First-principles data

Crystal	Symmetry	Case	Method	Result	experimental value
ilmenite NiTiO₃	-	-	BEEF-vdW	mean atomic volume 10 Å3/atom	volume = 10.08 Å³/atom (diffraction)
Y3Pd2Ga3Ge	P-62m	(10-10) surface, 12.7 Å film	SCAN+rVV10	density of states within about 0.2 eV of the Fermi energy 0.467 states/eV per atom	-
rhombohedral NbPo₂H	R3m	two-dimensional crystal, number of layers: 2	HSE06+D3	thickness excluding van der Waals radii 11.52 Å; average spacing between neighboring layers 7.522 Å	-
hexagonal Mg₃RhAl₃Si₂	P6̄2m	-	PET-MAD-S 1.6 (machine-learned potential)	bulk elastic modulus 84 GPa	-
tetragonal ErOs₂Si₂	I4/mmm	-	HSE	calculated band-gap energy 0.0 eV	-
monoclinic AgSbSe₃	C2/m	-	r²SCAN	density of states within about 0.4 eV of the Fermi energy 0.413 states/eV per atom	-
TiTaWRu	P4mm	neutral W vacancy, 32-atom cell	r²SCAN	mean outward NN displacement Δr around the defect -0.035 Å; displacement d_max of the most displaced host atom 0.071 Å	-
Rh2NiInB	P4/mmm	-	HSE03	bulk elastic modulus 206 GPa	-
Ti3AgS6	P-31c	neutral Ag-on-Ti antisite (site 1 of 2), 40-atom cell, from the pure elements	SevenNet-l3i5 (machine-learned potential)	energy of formation 5.0 eV	-
Pd2Ni3	R-3m	-	MACE-MPA-0 (machine-learned potential)	wavenumber of the lowest-lying optical phonon at the Brillouin zone centre (negative if imaginary) 63.84 cm^-1	-
monoclinic Zr₂NiSi₂	C2/m	-	GGA-PBEsol	θD from elastic constants 496.9 K	-
orthorhombic Ba₄TeSeH₄	Cmmm	-	GGA-PBEsol	ΔHf -1.1 eV/atom	-